Calculated properties

Zr2Ta2Pt4SiGe3 in Pm, 1 + 1 superlattice; r2SCAN meta-GGA; volume: 16.3 A^3/atom
PdTe2 in P-3m1; DFT-LDA; volume: 23.5 A^3/atom [measured: volume = 23.90 Å³/atom (113 K, diffraction)]